First-principles data

DFT-HSE06 predicts that Ca2LaAsO6 (space group #14) has a calculated energy band gap of 4.79 eV.

DFT-HSE06 predicts that K4AuI2Cl (space group #74) has a calculated energy band gap of 3.73 eV.

HSE06+D3 gives C10H22 (space group P-1) a calculated energy band gap of 8.10 eV.

SG4 gives CuSn2Zn3O6 (space group P4mm) a calculated energy band gap of 0.00 eV.

DFT-PBEsol gives PtGe7SeTe7 (space group #8) a calculated energy band gap of 0.00 eV.

HSE06+D3 gives ZrPt2Se6 (space group #12) (under biaxial strain of +2.4% in the (001) plane) a calculated energy band gap of 0.96 eV.

DFT-HSE06 predicts that ScNi4Li (space group #216) has a calculated energy band gap of 0.00 eV.

HSEsol gives TlGaTe2 (space group #40) a calculated energy band gap of 1.31 eV. Measurements on TlGaTe2 (I4/mcm) find a band gap of 0.84 eV (thermal gap from electrical transport).

DFT-HSE06 predicts that Al3NiRh (space group P3m1) has a calculated energy band gap of 0.00 eV.

DD-r2SCANH predicts that SnS2 (space group #227) (+1.2% shear, axes [001] and [110]) has a calculated energy band gap of 2.38 eV. In experiments on unstrained SnS2 (CdI2 type, P-3m1), the band gap is 2.21 eV (single crystal, 300 K, indirect, allowed transitions, optical absorption).

Hartree-Fock predicts that Ba5SrTi4O14 (space group #38) (3 GPa) has a calculated energy band gap of 12.29 eV.

GAM gives TiNbNi2Cu (space group #40) a calculated energy band gap of 0.00 eV.